Simulation summary

[revPBE+D3] cubic uranium dioxide: site-resolved spin magnetic moment of U = 1.66 μ_B; vs experimental value: ordered moment = 1.74 μB (fluorite, for U, 5 K)
[PBE+D3] USi3 (Pm-3m): site-resolved spin magnetic moment of U = 0.00 μ_B
[HSE06] tetragonal triuranium silicide: site-resolved spin magnetic moment of U = 1.28 μ_B
[r²SCAN+rVV10] URu2Si2 (I4/mmm): site-resolved spin magnetic moment of U = 2.23 μ_B; vs experimental value: ordered moment = 0.03 μB (for U, approximate saturation moment)
[r²SCAN] AuCu3-type uranium trialuminide: site-resolved spin magnetic moment of U = 2.31 μ_B
[LAK] uranium tetraboride (UB4) (P4/mbm, #127): site-resolved spin magnetic moment of U = 1.98 μ_B
[BEEF-vdW] uranium diboride (UB2) (P6/mmm, #191): site-resolved spin magnetic moment of U = 0.00 μ_B
[r²SCAN+rVV10] uranium diarsenide (UAs2) (P4/nmm, #129): site-resolved spin magnetic moment of U = 1.87 μ_B; vs experimental value: ordered moment = 1.6 μB (for U, 4.2 K)
[HSE06+D3] uranium monoxide (UO) (Fm-3m, #225): site-resolved spin magnetic moment of U = 1.76 μ_B
[r²SCAN] uranium nitride (UN) (Fm-3m, #225): site-resolved spin magnetic moment of U = 1.55 μ_B; vs experimental value: ordered moment = 0.75 μB (NaCl type, for U, extrapolated to 0 K, neutron diffraction)
[RPBE] tetragonal uranium disilicide: site-resolved spin magnetic moment of U = 1.78 μ_B